1. NaSrFeF6 (P212121): DFT-PBEsol volume 14.5 Å^3/atom; vs lab value: volume 14.51 Å³/atom (diffraction)
2. lanthanum zinc antimonide La₂ZnSb₄ (P-4m2): DFT-r2SCAN volume 28.9 Å^3/atom
3. Re3Ni (Pm-3m): DFT-r2SCAN volume 13.6 Å^3/atom
4. Cu₂HgGeTeS₃ (Cm): DFT-HSE06 volume 22.2 Å^3/atom
5. zirconium nickel silicide Zr₁₅NiSi₁₆ (Cm): DFT-r2SCAN volume 17.5 Å^3/atom
6. Tl₂Ag₂GeTe₄ (Fmm2): r²SCAN+rVV10 volume 29.7 Å^3/atom
7. ZrO2 (Pbcn): DFT-r2SCAN volume 12.4 Å^3/atom; vs lab value: ZrO2 (P21/c): volume 11.73 Å³/atom (298 K, diffraction)
8. Cs7NaHg4Ge4Te16 (C2): HSEsol volume 36.9 Å^3/atom
9. lithium niobium phosphide Li₇NbP₄ (P-43m): DFT-HSE06 volume 16.9 Å^3/atom
10. calcium gallium sulfide Ca₂Ga₂S₅ (P-3m1): r²SCAN+rVV10 volume 22.5 Å^3/atom
11. Ca8Zn7BeO16 (Cm): r²SCANh volume 11.6 Å^3/atom
12. ZnSn(BO₃)₂ (R-3): DFT-r2SCAN volume 9.6 Å^3/atom
13. La-Ru-Ga compound La₃Ru₂Ga₂ (P2₁/m): DFT-r2SCAN volume 23.5 Å^3/atom
14. Y-Mg-Pd compound Y₄MgPd (F-43m): DFT-r2SCAN volume 27.9 Å^3/atom
15. Dy-Co-Sn compound DyCoSn (Pnma): r²SCAN+rVV10 volume 20.5 Å^3/atom; vs lab value: volume 20.26 Å³/atom (diffraction)
16. Ta-Ni-Ga compound TaNi₆Ga (P4/mmm): DFT-PBEsol volume 11.4 Å^3/atom
17. zirconium manganese germanide ZrMnGe (Pnma): r²SCAN+rVV10 volume 16.9 Å^3/atom
18. SnSbTe₃ (P2₁/m): r²SCAN+rVV10 volume 32.5 Å^3/atom
19. Dy10Sn3Sb3 (P-62m): r²SCAN+rVV10 volume 27.4 Å^3/atom
20. In₂SeS₂ (I4₁md): DFT-r2SCAN volume 31.3 Å^3/atom
21. Ga₅As₃Te₃ (Pc): DFT-r2SCAN volume 26.6 Å^3/atom
22. tungsten germanide W₅Ge₃ (I4/mcm): DFT-r2SCAN volume 15.1 Å^3/atom
23. Mn₆Au(P₃O₁₀)(P₂O₇)₂ (P2₁/m): r²SCAN+U volume 11.9 Å^3/atom
24. Y₄Bi₈Ta₃SbO₂₈ (P2/m): r²SCANh volume 14.0 Å^3/atom
25. barium tungsten oxide Ba₃WO₆ (Fm-3m): r²SCAN+rVV10 volume 17.1 Å^3/atom
26. tantalum molybdenum boride TaMoB (P4/mbm): DFT-r2SCAN volume 12.9 Å^3/atom
27. Y3SbTe2 (Immm): r²SCAN+rVV10 volume 29.2 Å^3/atom
28. La₂O₂(O₂) (C2/m): DFT-HSE06 volume 15.4 Å^3/atom
29. orthorhombic La2CoO4 (Cmce): DFT-r2SCAN volume 13.8 Å^3/atom; vs lab value: volume 13.50 Å³/atom (diffraction)
30. tantalum vanadium molybdenum boride TaVMo₂B₄ (Amm2): DFT-r2SCAN volume 10.2 Å^3/atom
31. In₇TiAs₈S₃₂ (I-4): r²SCAN+rVV10 volume 25.2 Å^3/atom
32. zinc manganese tin oxide ZnMnSn₂O₆ (R3): DFT-r2SCAN volume 11.7 Å^3/atom